Simulation summary

Co6TaW [I4mm, tetragonal]
functional: EAM (force field)
remark: without LO-TO splitting
highest optical phonon frequency at Γ: 286 cm⁻¹

NaTaO2 [P63/mmc]
functional: DFT (PBEsol)
remark: without LO-TO splitting
highest optical phonon frequency at Γ: 659 cm⁻¹

Ba5Mg [Cmmm, orthorhombic]
functional: DFT (PBEsol)
remark: without LO-TO splitting
highest optical phonon frequency at Γ: 134 cm⁻¹

Au4NiY [F-43m, cubic]
functional: SevenNet-l3i5 (machine-learned potential)
remark: without LO-TO splitting
highest optical phonon frequency at Γ: 208 cm⁻¹

SiCoGe [Pnma]
functional: MACE-MPA-0 (machine-learned potential)
remark: without LO-TO splitting
highest optical phonon frequency at Γ: 347 cm⁻¹

Ba2Cu6In [P-3m1, trigonal]
functional: DFT (PBEsol)
remark: without LO-TO splitting
highest optical phonon frequency at Γ: 167 cm⁻¹

C2As2F12N2Te4 [P21/c], at 4 GPa
functional: r²SCAN+D3(BJ)
remark: without LO-TO splitting
highest optical phonon frequency at Γ: 2387 cm⁻¹

BaSc2SnO6 [P4/mmm]
functional: MACE-MPA-0 (machine-learned potential)
remark: without LO-TO splitting
highest optical phonon frequency at Γ: 667 cm⁻¹

ZrAl2N [Cmmm]
functional: PET-OMAD-S (machine-learned potential)
remark: without LO-TO splitting
highest optical phonon frequency at Γ: 550 cm⁻¹

Ca2F2O [P-3m1, trigonal]
functional: DFT (PBEsol)
remark: without LO-TO splitting
highest optical phonon frequency at Γ: 403 cm⁻¹

HfPt8 [I4/mmm, tetragonal]
functional: GFN1-xTB (tight binding)
remark: without LO-TO splitting
highest optical phonon frequency at Γ: 127 cm⁻¹

21H-SiC [P3m1], -1.5% biaxial strain in the (0001) plane
functional: DFT (r2SCAN)
remark: without LO-TO splitting
highest optical phonon frequency at Γ: 989 cm⁻¹
expt.: unstrained SiC (3-layer polytype, F-43m): highest zone-centre phonon = 795 cm⁻¹ (Raman)

Cu5Hg [Cmmm, orthorhombic]
functional: MACE-MPA-0 (machine-learned potential)
remark: without LO-TO splitting
highest optical phonon frequency at Γ: 199 cm⁻¹

Ga3Y [Pm-3m, cubic]
functional: PET-OMAD-S (machine-learned potential)
remark: without LO-TO splitting
highest optical phonon frequency at Γ: 203 cm⁻¹

lanthanum antimonide [P4/mmm, tetragonal]
functional: DFT (PBEsol)
remark: without LO-TO splitting
highest optical phonon frequency at Γ: 104 cm⁻¹

Ag2CdLa2Zn [P-3m1, trigonal]
functional: DFT (PBEsol)
remark: without LO-TO splitting
highest optical phonon frequency at Γ: 158 cm⁻¹